First-principles data

According to SevenNet-0 (machine-learned potential), Pt6Se [R-3m] has a single-crystal elastic constant C11 of 152.5 GPa, a single-crystal elastic constant C12 of 270.6 GPa, a single-crystal elastic constant C13 of 141.3 GPa, a single-crystal elastic constant C33 of 185.5 GPa and a single-crystal elastic constant C44 of -24.07 GPa.
According to DFT-PBEsol, cadmium metavanadate [P-31m] (remark: doubtful) has a m_e* of 5.01 mₑ.
According to MACE-MPA-0 (machine-learned potential), BaTaIrO6 [P312] has an atomic volume of 16 Å³ per atom.
According to DFT-PBEsol, Ba4SiBr4 [C2/m] has an E_f of -1.7 eV/atom.
At the DFT (r2SCAN) level, Sr3AlO4F [I4/mcm] shows a computed band gap of 5.0 eV.
According to PET-OMAD-S (machine-learned potential), Ta2MoWPt2Al10 [Fmm2] (at 5 gigapascals) has an atomic volume of 15 Å³ per atom.
According to DFT (LDA), SnGe4Si7 [Cm] (remark: doubtful: it includes the strain energy of another functional's geometry) has an E_f of 0.1 eV/atom.
According to DFT (r2SCAN), CdScAu [P-62m] has a DOS within ~0.2 eV of E_F of 0.697 states/eV per atom.
According to DD-r2SCANH, Al4GaAs5 [I-4] has a computed band gap of 2.3 eV.
At the revTPSS level, magnesium orthogermanate [Cmc21] shows a computed E_g (direct) of 3.715 eV. In the lab, Mg2GeO4 (spinel, Fd-3m) shows an optical gap of 5.1 eV (film, spectroscopic ellipsometry).
At the MACE-MPA-0 (machine-learned potential) level, LiLa2AgO2Se2 [P-4m2] shows a lowest optical phonon frequency at Γ (imaginary shown as negative) of 52.34 1/cm.
According to MACE-MPA-0 (machine-learned potential), Mn6RuPd [Pm-3] (remark: not the ground state) has a G_H of 38.17 GPa, an E_Hill of 101.3 GPa, a single-crystal elastic constant C11 of 225.2 GPa, a single-crystal elastic constant C12 of 34.29 GPa, a single-crystal elastic constant C44 of 18.37 GPa and a Poisson's ratio (Hill) of 0.328.
At the DFT-PBEsol level, Mo2ZrTiSi4 [Pm] shows a DOS within ~0.2 eV of E_F of 0.701 states/eV per atom.
According to DFT (r2SCAN), Ba4SbO6 [R-3c] has a density of 6.203 g/cm3, a mean nearest-neighbor separation of 2.393 Å, a cell length a of 10.47 Å, a c of 12.97 Å and a ⟨d⟩ from the Sb site to its 6 NNs of 2.171 Å.
According to r2SCAN+rVV10, GeSSe [Ima2] has an orientationally averaged effective hole mass (harmonic average) of 1.772 mₑ.
According to r2SCAN+D3(BJ), C7H7Cl2CuN7 [P-1] has an atomic volume of 12 Å³ per atom. In experiments on C7H7Cl2CuN7 (P-1), the volume is 12.40 Å³/atom (173 K, diffraction).
At the MACE-MPA-0 (machine-learned potential) level, Sr2NiAu [P63/mmc] (remark: without LO-TO splitting) shows a highest-frequency Γ mode without LO–TO splitting of 164 1/cm.
At the PET-MAD-S 1.6 (machine-learned potential) level, Ba4AsS3 [Pm-3m] shows an atomic volume of 34 Å³ per atom.
According to DFT-PBEsol, enargite-type copper selenophosphate (ε_biax = -3% in the (001) plane) has an atomic volume of 19 Å³ per atom. In experiments on unstrained Cu3PSe4 (Pmn21), the volume is 20.39 Å³/atom (diffraction).
According to hybrid DFT (HSE06), Pt2Au3 [I4/mmm] has an atomic volume of 16 Å³ per atom.
According to PET-OMat-S (machine-learned potential), Mg3La3RuPd2 [P-62m] has an atomic volume of 24 Å³ per atom.
At the DFT-PBEsol level, RbCuMgS2 [Cmme] shows a density of 3.346 g/cm3, a mean nearest-neighbor separation of 2.450 Å, a cell length a of 6.176 Å, a length of lattice vector b of 13.73 Å, a c of 5.558 Å and a ⟨d⟩ from the Mg site to its 4 NNs of 2.471 Å.
At the DFT-PBEsol level, Ba2YAgO4 [P4/mmm] shows a computed E_g (direct) of 2.095 eV.
At the MVS level, Cu2CdSnTe4 [Pmm2] shows a computed E_g (direct) of 0.358 eV.
According to DFT (r2SCAN), Y4Hf2As5P [Cm] (under uniaxial strain of +1.2% in the [010] direction) has a DOS within ~0.4 eV of E_F of 0.267 states/eV per atom, a strain energy of 1.438 meV/atom and a uniaxial stress (+ tensile, − compressive) of 1.733 GPa.
At the hybrid DFT (HSE06) level, WNb3S7Te [Pm] shows a DOS within ~0.4 eV of E_F of 0.377 states/eV per atom.
According to PET-OMat-S+D3(BJ) (machine-learned potential), LiCuAg2Cl4 [Fmm2] has an atomic volume of 22 Å³ per atom.
At the DFT (LDA) level, Sb3S2 [I4/mmm] shows an atomic volume of 23 Å³ per atom.
At the GAM level, Au2CuSn4 [C2/m] shows a DOS within ~0.2 eV of E_F of 0.342 states/eV per atom.
At the DFT-PBEsol level, PdCo2RhO6 [R3] (R3 order with 100% unlike pairs) shows an atomic volume of 10 Å³ per atom.
According to DFT (r2SCAN), Rh2CoGe [I4/mmm] (remark: doubtful: it relaxed to a cell whose proportions differ from the given one's by over 8%) has a polycrystalline longitudinal elastic wave velocity v_l of 5.463 km/s, a transverse elastic wave velocity in the polycrystal of 2.617 km/s and a Debye temperature from elastic wave velocities of 370.8 K.
According to HSEsol, Nb3AlN [Cmcm] has a DOS within ~0.2 eV of E_F of 0.412 states/eV per atom.